First-principles data

[r²SCAN] As8Ga5In3 (space group R3m), R3m ordering, 38% unlike pairs: lattice constant a = 4.125 Å, lattice constant c = 81.11 Å, density = 5.388 g/cm³, mean distance to the nearest neighbour = 2.485 Å
[r2SCAN+D3(BJ)] C10H18Br2N4S2Sn (space group P-1), uniaxial [010] strain of -1.2%: lattice constant a = 6.961 Å, lattice constant b = 7.170 Å, lattice constant c = 8.613 Å, density = 2.173 g/cm³, mean distance to the nearest neighbour = 1.216 Å, shortest distance from Br to its first shell of neighbours = 2.360 Å [expt.: C10H18Br2N4S2Sn (P-1): a = 8.641, b = 7.236, c = 7.337 Å (293 K, X-ray diffraction, on the paper's own axes)]
[r²SCAN] CGePb2 (space group R3m), uniaxial [0001] strain of -0.75%: lattice constant a = 4.099 Å, lattice constant c = 20.71 Å, density = 8.249 g/cm³, mean distance to the nearest neighbour = 2.423 Å, shortest distance from C to its first shell of neighbours = 2.290 Å, longest distance from C to its first shell of neighbours = 2.454 Å
[r²SCAN] 33R-CSi, pressurized to 12 GPa: lattice constant a = 3.029 Å, lattice constant c = 81.73 Å, density = 3.384 g/cm³, mean distance to the nearest neighbour = 1.855 Å, shortest distance from C to its first shell of neighbours = 1.853 Å, longest distance from C to its first shell of neighbours = 1.863 Å [expt.: CSi (33R, R3m) at ambient pressure: a = 3.08, c = 83.1 Å; CSi (carborundum) at ambient pressure: density 3.17 g/cm³]
[PBEsol] FeCoAl (space group P3m1): lattice constant a = 3.965 Å, lattice constant c = 4.893 Å, density = 7.068 g/cm³, mean distance to the nearest neighbour = 2.413 Å
[PBEsol] GaMg3Rh4 (space group P4/mmm): lattice constant a = 3.047 Å, lattice constant c = 12.31 Å, density = 8.057 g/cm³, mean distance to the nearest neighbour = 2.626 Å
[r²SCAN] In3As2Sb (space group P-3m1), -2.4% uniaxial strain along [0001]: lattice constant a = 4.099 Å, lattice constant c = 10.13 Å, density = 6.940 g/cm³, mean distance to the nearest neighbour = 2.860 Å, shortest distance from Sb to its first shell of neighbours = 3.053 Å, longest distance from Sb to its first shell of neighbours = 3.053 Å
[HSE06] MgHgZn2S4 (space group I-42m): lattice constant a = 5.571 Å, lattice constant c = 11.34 Å, density = 4.567 g/cm³, mean distance to the nearest neighbour = 2.397 Å
[PBEsol] Co3FeNi2Pt2 (space group P-4m2), pressurized to 4 GPa: lattice constant a = 3.611 Å, lattice constant c = 7.143 Å, density = 13.19 g/cm³, mean distance to the nearest neighbour = 2.530 Å, mean distance from the Fe site to its 12 nearest neighbours = 2.552 Å
[r2SCAN+D3(BJ)] 1T-CNb2S2: lattice constant a = 3.272 Å, lattice constant c = 8.569 Å, density = 5.476 g/cm³, mean distance to the nearest neighbour = 2.334 Å, shortest distance from C to its first shell of neighbours = 2.232 Å, longest distance from C to its first shell of neighbours = 2.232 Å [expt.: a = 3.269, c = 8.547 Å (diffraction)]
[r²SCAN] CoPt6Rh2Sc3 (space group C2/m), biaxial ε∥ = -1.2%, (001) plane: lattice constant a = 9.548 Å, lattice constant b = 5.510 Å, lattice constant c = 6.878 Å, density = 14.41 g/cm³, mean distance to the nearest neighbour = 2.747 Å, shortest distance from Rh to its first shell of neighbours = 2.744 Å
[PBEsol] Al3Ga2InN6 (space group P3m1): lattice constant a = 3.198 Å, lattice constant c = 15.65 Å, density = 5.021 g/cm³, mean distance to the nearest neighbour = 1.925 Å, shortest distance from In to its first shell of neighbours = 2.065 Å, longest distance from In to its first shell of neighbours = 2.174 Å
[r²SCAN] LaSc6InN8 (space group C2/m): lattice constant a = 10.40 Å, lattice constant b = 4.693 Å, lattice constant c = 9.219 Å, density = 5.228 g/cm³, mean distance to the nearest neighbour = 2.228 Å, β of the conventional cell = 116.2 °
[r²SCAN] VMn2 (space group I4/mmm): lattice constant a = 2.827 Å, lattice constant c = 8.480 Å, density = 7.882 g/cm³, mean distance to the nearest neighbour = 2.442 Å
[r²SCAN] HfLaO6Sb (space group P312), biaxial ε∥ = +1%, (11-20) plane: lattice constant a = 5.411 Å, lattice constant c = 5.199 Å, density = 6.805 g/cm³, mean distance to the nearest neighbour = 2.058 Å, shortest distance from Sb to its first shell of neighbours = 1.991 Å, longest distance from Sb to its first shell of neighbours = 1.999 Å
[r2SCAN+rVV10] AsINi2 (space group R3m), pressurized to 1 GPa: lattice constant a = 3.677 Å, lattice constant c = 20.06 Å, density = 6.769 g/cm³, mean distance to the nearest neighbour = 2.354 Å, shortest distance from As to its first shell of neighbours = 2.306 Å, longest distance from As to its first shell of neighbours = 2.307 Å
[PBEsol] Fe5NiPdPt (space group Amm2), biaxial ε∥ = +1%, (001) plane: lattice constant a = 3.699 Å, lattice constant b = 7.470 Å, lattice constant c = 7.116 Å, density = 10.80 g/cm³, mean distance to the nearest neighbour = 2.556 Å, shortest distance from Pt to its first shell of neighbours = 2.550 Å
[r²SCAN] Cs2LuInI6 (space group P4/mmm): lattice constant a = 6.234 Å, lattice constant c = 12.69 Å, density = 4.435 g/cm³, mean distance to the nearest neighbour = 3.232 Å
[r2SCAN+rVV10] MoS4Se2Ta2 (space group P-6m2), biaxial ε∥ = +1.5%, (0001) plane: lattice constant a = 3.371 Å, lattice constant c = 19.23 Å, density = 6.529 g/cm³, mean distance to the nearest neighbour = 2.502 Å, shortest distance from S to its first shell of neighbours = 2.479 Å, longest distance from S to its first shell of neighbours = 2.484 Å
[r²SCAN] Ag5Cu3 (space group Amm2): lattice constant a = 2.866 Å, lattice constant b = 5.772 Å, lattice constant c = 14.66 Å, density = 9.994 g/cm³, mean distance to the nearest neighbour = 2.627 Å, shortest distance from Ag to its first shell of neighbours = 2.639 Å
[r²SCAN] RbIrAsO6 (space group P312): lattice constant a = 5.044 Å, lattice constant c = 6.383 Å, density = 5.298 g/cm³, mean distance to the nearest neighbour = 1.974 Å
[r²SCAN] La2Rh2PdSn3 (space group Amm2), +2% biaxial strain in the (001) plane: lattice constant a = 4.626 Å, lattice constant b = 4.445 Å, lattice constant c = 18.66 Å, density = 8.188 g/cm³, mean distance to the nearest neighbour = 2.815 Å, shortest distance from La to its first shell of neighbours = 3.371 Å
[r2SCAN+D3(BJ)] Ge3SSe3Te2 (space group P3m1), biaxial ε∥ = -3.6%, (0001) plane: lattice constant a = 3.481 Å, lattice constant c = 19.70 Å, density = 5.960 g/cm³, mean distance to the nearest neighbour = 2.583 Å, shortest distance from Ge to its first shell of neighbours = 2.435 Å, longest distance from Ge to its first shell of neighbours = 2.518 Å
[HSE06+D3] C30H18 (space group P21/c), at 2 GPa: lattice constant a = 9.077 Å, lattice constant b = 14.35 Å, lattice constant c = 6.308 Å, density = 1.559 g/cm³, mean distance to the nearest neighbour = 1.158 Å, shortest distance from C to its first shell of neighbours = 1.077 Å [expt.: C30H18 (P21/c): a = 9.315, b = 14.983, c = 6.506 Å (single crystal, 100 K, single-crystal diffraction, on the paper's own axes)]